Computed values

Experiment gives unstrained LiAsO3 (C2/c) a density of 3.66 g/cm³ (single crystal, pycnometry). Experiment gives unstrained LiAsO3 (R-3) a = 4.808, c = 14.21 Å (diffraction).
Task: estimate the DFT-PBEsol result for ilmenite-type LiAsO$_3$ ((0001)-plane biaxial strain: -1.6%).
Answer: lattice parameter a 4.769 Å, unit-cell edge length c 14.29 Å, ρ$_{calc}$ 4.597 g cm⁻³, average distance from each atom to its closest neighbor 1.855 Å, minimum distance from As to its nearest neighbors 1.825 Å and distance from arsenic to the furthest atom in its first coordination sphere 1.859 Å

Q: What does EAM (force field) give for TiTaMo$_4$ (space group Amm2) (+2.4% [001] uniaxial strain)?
A: The volume is 16.4 A^3/atom.

Task: estimate the DFT-PBE result for ZnNi2O4 (space group Fd-3m).
Answer: volume 10.1 A^3/atom

Q: What does DFT (LDA) give for V$_4$CrN$_5$ (space group I4/m) (using the Ti$_4$CrN$_5$ cell parameters)?
A: The net magnetic moment μ is 0.24 Bohr magnetons per atom.

In the lab, unstrained LaTiO3 (Pm-3m) shows a volume of 12.05 Å³/atom (diffraction).
Task: estimate the optB88-vdW result for cubic perovskite LaTiO$_3$ ((001)-plane biaxial strain: +1.2%).
Answer: volume 12.5 A^3/atom

Q: What does PET-OMat-S (machine-learned potential) give for Mo3Fe3AlGe (space group Pm) (+0.8% biaxial strain in the (010) plane)?
A: The energy relative to the unstrained structure is 1.849 meV atom⁻¹ and the mean biaxial stress (tension positive) is 2.599 GPa.

Task: estimate the HSE06@PBE result for a 2D sheet of GaSe (biaxial strain ε$_∥$ = +2.4%).
Answer: valence band maximum below the vacuum level 6.18 eV

Task: estimate the DFT-r2SCAN result for MgCd2 (space group Fd-3m).
Answer: density of states N(E) averaged over approximately E$_F$ ± 0.2 eV 0.259 states/eV per atom

In experiments on Si3N4 (amorphous), the band gap is 5.0 eV (298 K).
Task: estimate the DFT-HSE06 result for β-Si$_3$N$_4$.
Answer: calculated bandgap energy 5.78 eV

Task: estimate the DFT-PBEsol result for Ca3NCl3 (space group Pm-3m) (at 2 GPa).
Answer: lattice parameter a 5.262 Å, ρ$_{calc}$ 2.741 g cm⁻³, average distance from each atom to its closest neighbor 2.631 Å, minimum distance from Ca to its nearest neighbors 2.631 Å, distance from calcium to the furthest atom in its first coordination sphere 2.631 Å and relative volume change -3.285 %

Task: estimate the PET-OMat-S (machine-learned potential) result for ordered Hf$_{0.5}$Ti$_{0.5}$B (space group P2$_1$/m).
Answer: lowest optical-branch frequency at the BZ center (negative for an imaginary mode) 150.6 cm-1

Task: estimate the PET-MAD-S 1.6 (machine-learned potential) result for D023 ZrAl3 (space group I4/mmm) (+1.5% biaxial strain in the (001) plane).
Answer: energy relative to the unstrained structure 4.858 meV atom⁻¹ and mean biaxial stress (tension positive) 3.113 GPa

Q: What does PET-MAD-S 1.6 (machine-learned potential) give for HfZr3S8 (space group I-42m)?
A: The volume is 21.1 A^3/atom.

Task: estimate the GLLB-SC result for Ge$_2$HfSiN$_4$O$_2$ (space group P1).
Answer: electron effective mass m* 0.44 mₑ

Task: estimate the revTPSS result for Fe$_2$CoNiB$_4$ (space group Pm).
Answer: net magnetic moment μ 0.17 Bohr magnetons per atom

Q: What does DFT-PBEsol give for ordered InAs$_{0.5}$Sb$_{0.5}$ (space group P3m1) (at 4.5 GPa)?
A: The volume is 28.8 A^3/atom.

Task: estimate the DFT-PBEsol result for ScInO$_3$ (space group R3c) (under biaxial strain of +2.4% in the (0001) plane, other dimensions fixed) (remark: doubtful).
Answer: energy relative to the unstrained structure 18.06 meV atom⁻¹

Q: What does DFT-PBE give for Ga$_3$Al$_2$P$_2$Sb$_3$ (space group R3m)?
A: The volume is 26.1 A^3/atom.

Task: estimate the HSE06@PBE result for Na5H7Se4O18 (space group P-1).
Answer: calculated bandgap energy 5.63 eV

When YTaO4 (C2/c) is measured, b = 10.922 Å (powder X-ray diffraction, on the paper's own axes). When YTaO4 (phase not stated) is measured, the density is 7.5 g/cm³ (Nb-activated phosphor).
Task: estimate the DFT-r2SCAN result for M-YTaO$_4$.
Answer: lattice parameter a 6.997 Å, unit cell dimension b 10.97 Å, unit-cell edge length c 5.067 Å, ρ$_{calc}$ 7.513 g cm⁻³, average distance from each atom to its closest neighbor 1.965 Å and angle between the a and c axes of the conventional cell 130.7 degrees

Q: What does DFT-r2SCAN give for ThCo$_2$Sn$_2$ (space group P4/nmm) (spin-unpolarized)?
A: The density of states N(E) averaged over approximately E$_F$ ± 0.2 eV is 1.005 states/eV per atom.

Task: estimate the DFT-PBE result for InAlAsBi (space group Pm) (on the lattice of InAlAsSb) (remark: without LO-TO splitting).
Answer: ω$_{max}$(Γ) 323 cm-1

Task: estimate the DFT-PBEsol result for Cs3Rb2Br2I3 (space group I4/mmm) (+0.8% uniaxial strain along [001]).
Answer: mean strain normal to the load axis -0.073 %

Task: estimate the r2SCAN+SOC result for In4P2AsSb (space group R3m) (remark: without LO-TO splitting).
Answer: ω$_{max}$(Γ) 318 cm-1

Q: What does DFT-r2SCAN give for TiRuO3 (space group R3c) (at 10 GPa)?
A: The relative volume change is -3.850 %.

In experiments on Mo (Im-3m), the shear modulus is 122.9 GPa, the Young's modulus is 317 GPa (bcc, 294 K), the C11 is 463 GPa (bcc, single crystal, 300 K), the C12 is 172.4 GPa (bcc, single crystal, 298 K), the C44 is 110 GPa (bcc, single crystal, 298 K) and the Poisson's ratio is 0.32.
Task: estimate the MACE-MPA-0 (machine-learned potential) result for body-centered cubic Mo.
Answer: G$_{VRH}$ 109.4 GPa, Young's modulus E in the Hill approximation 293.5 GPa, second-order elastic constant C$_{11}$ 515.8 GPa, second-order elastic constant C$_{12}$ 202.8 GPa, second-order elastic constant C$_{44}$ 85.86 GPa and Poisson's ratio (Hill) 0.341

Task: estimate the DFT-r2SCAN result for Fe$_3$Co$_4$ (space group R-3m).
Answer: density of states N(E) averaged over approximately E$_F$ ± 0.2 eV 1.454 states/eV per atom

Task: estimate the rSCAN result for Si$_2$Bi$_2$O (space group I4/mmm) (using the Si$_2$Sb$_2$O cell parameters).
Answer: calculated bandgap energy 0.00 eV

Q: What does DFT-PBEsol give for ZrN (space group Fm-3m) (on the lattice of TiN)?
A: The density of states N(E) averaged over approximately E$_F$ ± 0.2 eV is 0.256 states/eV per atom and the average Fermi velocity is 12.28 10⁵ m/s.

Q: What does PET-OMat-S (machine-learned potential) give for Sr$_2$GaSbO$_6$ (space group Fm-3m)?
A: The G$_{VRH}$ is 86.23 GPa, the Young's modulus E in the Hill approximation is 216.2 GPa, the second-order elastic constant C$_{11}$ is 241.2 GPa, the second-order elastic constant C$_{12}$ is 99.02 GPa, the second-order elastic constant C$_{44}$ is 98.10 GPa and the Poisson's ratio (Hill) is 0.254.

Task: estimate the WC result for Sc$_2$GaN$_3$ (space group I4/mmm).
Answer: hole effective mass m$_h$* harmonically averaged over directions 0.344 mₑ, G$_{VRH}$ 144.7 GPa, Young's modulus E in the Hill approximation 351.7 GPa, second-order elastic constant C$_{11}$ 417.4 GPa and second-order elastic constant C$_{12}$ 65.19 GPa

Q: What does DFT-r2SCAN give for B$_2$O$_3$ (space group R-3c)?
A: The electron effective mass m* is 0.69 mₑ.